Computed values

According to hybrid DFT (HSE06), Ti6Al2C (space group P-62m) has an atomic volume of 14.8 Å3/atom.
According to DFT (PBEsol), Al4Sb3As (space group R-3m) (pressurized to 3 GPa) has an atomic volume of 20.9 Å3/atom.
According to r2SCAN+SOC, PbZn3TeSe2S (space group Pm) has an atomic volume of 26.1 Å3/atom.
At the PET-MAD-S 1.6 (machine-learned potential) level, the Ir-Pd-Zn compound Ir2PdZn3 (space group P4/mmm) shows an atomic volume of 13.6 Å3/atom.
At the DFT (PBEsol) level, the Zr-Ag-Zn compound Zr3AgZn2 (space group P4/mmm) (biaxial ε∥ = +0.8%, (001) plane) shows an atomic volume of 18.4 Å3/atom.
At the PET-MAD-S 1.6 (machine-learned potential) level, SiC (space group P42/mnm) shows an atomic volume of 10.8 Å3/atom. When SiC (R3m) is measured, the volume is 10.35 Å³/atom (diffraction).
At the hybrid DFT (HSE06) level, Ga2PbTe4 (gallium lead telluride) (space group C2/m) shows an atomic volume of 35.0 Å3/atom.
At the SevenNet-0 (machine-learned potential) level, AgGa2BiTe2 (silver gallium bismuth telluride) (space group I-4m2) shows an atomic volume of 32.7 Å3/atom.